Calculated properties

formula & symmetry & case & method & remark & result & experiment \\
\hline
ZrWC(11-20) surface & P3m1 & t_film = 6.2 Å & GGA-PBE & - & density of electronic states g(E) within roughly 0.2 eV on either side of the Fermi level 0.613 states/eV per atom & - \\
HfTiSi2 & P21/m & (010) surface, 3.7 Å film & GGA-PBE & - & surface energy γ 1.88 J/m^2 & - \\
B2 RuTi(110) surface & Pm-3m & t_film = 10.9 Å & r²SCAN & - & density of electronic states g(E) within roughly 0.2 eV on either side of the Fermi level 0.626 states/eV per atom & - \\
AlCl3 & - & neutral Al-on-Cl antisite in a sheet, 32-atom cell & HSE06@PBE & doubtful & electron affinity 2.98 eV & - \\
LiMoC2 & R-3m & - & GGA-PBEsol & - & ΔH_f 0.60 eV/atom & - \\
Y2TaNbO8 & C2 & neutral O self-interstitial, 24 atoms per supercell, pure elements as reference & GGA-PBEsol & - & ΔE_f 1.27 eV & - \\
TaMo3Se8 & - & neutral Se vacancy (site 2 of 4) in a sheet, 36-atom cell & GFN1-xTB (tight binding) & - & density of electronic states g(E) within roughly 0.4 eV on either side of the Fermi level 0.513 states/eV per atom & - \\
KNi2Se2 & I4/mmm & - & PET-OMat-S (machine-learned potential) & - & average volume per atom 20.4 Å³/atom & volume 20.49 Å³/atom (300 K, diffraction) \\
PtPd2NiSi4 & Pm & neutral Pd-on-Pt antisite (site 2 of 2), 32 atoms per supercell, pure elements as reference & vdW-DF2 & doubtful: it includes the strain energy of another functional's geometry & ΔE_f 0.30 eV & - \\
MgMn2Ir & Ama2 & (100) surface, 9.0 Å film & GGA-PBE & not the ground state & density of electronic states g(E) within roughly 0.2 eV on either side of the Fermi level 0.987 states/eV per atom; spin polarisation of the electronic states near the Fermi level -17.13 %; largest atomic spin magnetic moment 3.783 μB & - \\
HfTi3Si4 & Pm & neutral missing Si atom (site 3 of 4), 32-atom simulation cell & optB88-vdW & - & density of electronic states g(E) within roughly 0.4 eV on either side of the Fermi level 0.536 states/eV per atom & - \\
Hf2S & P63/mmc & neutral Hf vacancy, 24-atom cell & GGA-PBE & - & avg. 1NN radial relaxation around the defect (+ outward, − inward) 0.005 angstrom; maximum host-atom displacement Δr_max 0.058 angstrom & - \\